First-principles data

crystal  space group  case  theory  result  experimental value
Ru4NiAl5  C2/m  on the lattice of Ru4NiSi5  LDA (VWN)  D(E) averaged from about 0.2 eV below to about 0.2 eV above EF 0.475 states/eV per atom  -
RuIn3  P42/mnm  -  GGA-PBEsol  elastic constant C33 122.6 GPa; elastic constant C44 67.37 GPa; Poisson's ratio (Voigt–Reuss–Hill average) 0.265; longitudinal wave speed cL in a polycrystal 4.479 km s⁻¹; S-wave velocity of the polycrystalline material 2.532 km s⁻¹; Debye temperature from elastic constants 299.0 K  Debye temperature 258 K (single crystal, calorimetric, specific heat)
θ-Al2O3  C2/m  -  HSE06+BSE  index of refraction at 589 nm (excitons included) 1.802  Al2O3 (sapphire, R-3c): refractive index 1.762 (mean index)
RbIn2TiCl6  R3  -0.75% biaxial strain in the (0001) plane  AM05  D(E) averaged from about 0.2 eV below to about 0.2 eV above EF 0.679 states/eV per atom; degree of spin polarisation around EF 100 %; max. atomic spin moment ms 0.958 Bohr magnetons  -